First-principles data

hawleyite (CdS), under an applied pressure of 2 GPa / DFT (PBE) / mean atomic volume 25.2 Å^3/atom; vs measured: CdS (F-43m) at ambient pressure: volume = 24.81 Å³/atom (diffraction)
HfWRuC in P-6m2, No. 187, in the unit cell of HfWAlC / optB86b-vdW / theoretical band gap 0.00 eV
Hg2ZnSe3 in P3m1, No. 156 / DFT (PBEsol) / compression modulus 54 GPa
ordered Cs0.75K0.25F in Pm-3m, No. 221 / PBE+D3(BJ) (remark: doubtful: the cell and its end members may not have kept one structure) / ΔE_mix vs. Fm-3m CsF and Fm-3m KF 39.82 meV/atom
MgZnO2 in R-3m, +3% biaxial strain in the (0001) plane / PBE+D3(BJ) / theoretical band gap 2.33 eV; vs measured: MgZnO2 (alloy, P63mc): band gap = 4.5 eV (film)
Sc4S3N in Pm-3m, No. 221 / PET-OMAD-S (machine-learned potential) / polycrystalline shear modulus in the Voigt-Reuss-Hill approximation 76.57 GPa / VRH Young's modulus 188.3 GPa / highest Γ-point phonon frequency of the simulation cell 409.5 cm-1 / Poisson's ratio (Hill) 0.230 / polycrystalline P-wave velocity 7.506 km s⁻¹ / transverse wave speed cT in a polycrystalline solid 4.445 km s⁻¹
zinc-blende CdTe, +1% biaxial strain parallel to (001) / Stillinger-Weber (force field) (remark: without LO-TO splitting) / maximum zone-center phonon frequency (no LO-TO splitting) 169 cm-1; vs measured: unstrained CdTe (F-43m): highest zone-centre phonon = 141 cm⁻¹ (Raman scattering)
L12 Pd3Ti in Pm-3m, No. 221 / DFT (PBE) (remark: doubtful) / average DOS within approximately ±0.2 eV of the Fermi level 0.366 states/eV per atom
layered LiCoO2, -3% biaxial strain parallel to (10-10) / DFT (PBEsol) (remark: doubtful) / lattice strain perpendicular to the (10-10) planes 1.632 %
In2AlAs3 in P3m1, No. 156 / PET-OMAD-S (machine-learned potential) / compression modulus 57 GPa
fcc In / DFT (PBEsol) / average DOS within approximately ±0.4 eV of the Fermi level 0.474 states/eV per atom / highest Γ-point phonon frequency of the simulation cell 112.1 cm-1
wurtzite BeTe in P6_3mc, No. 186 / PBE+D3(BJ) / me* 0.25 mₑ